DFT results

## CdP2 (space group Pna21, orthorhombic)
RS-DDH results
calculated largest eigenvalue gap in the neighborhood of the Fermi level: 2.120 eV
calculated occupied-unoccupied gap: 2.120 eV
experimental value: CdP2 (P43212): band gap 2.02 eV (single crystal, 293 K)

## pyrochlore In2Ge2O7, Co_{In} center, 1 in 8
HSE06 results
calculated largest eigenvalue gap in the neighborhood of the Fermi level: 1.760 eV
calculated occupied-unoccupied gap: 1.760 eV
net spin magnetization integrated over the cell: 4 Bohr magnetons
largest atomic spin magnetic moment: 3.147 Bohr magnetons
experimental value: undoped In2Ge2O7 (C2/m): band gap 4.43 eV

## LiAgAl2S4 (space group I-42m), neutral S vacancy, 40-atom cell
r2SCANh results
calculated largest eigenvalue gap in the neighborhood of the Fermi level: 2.738 eV
calculated occupied-unoccupied gap: 2.738 eV

## CdSiP2 (space group I-42d), Zn substituting for Cd, 10% Zn
HISS results
calculated largest eigenvalue gap in the neighborhood of the Fermi level: 2.284 eV
calculated occupied-unoccupied gap: 2.284 eV
experimental value: undoped CdSiP2 (I-42d): band gap 2.2 eV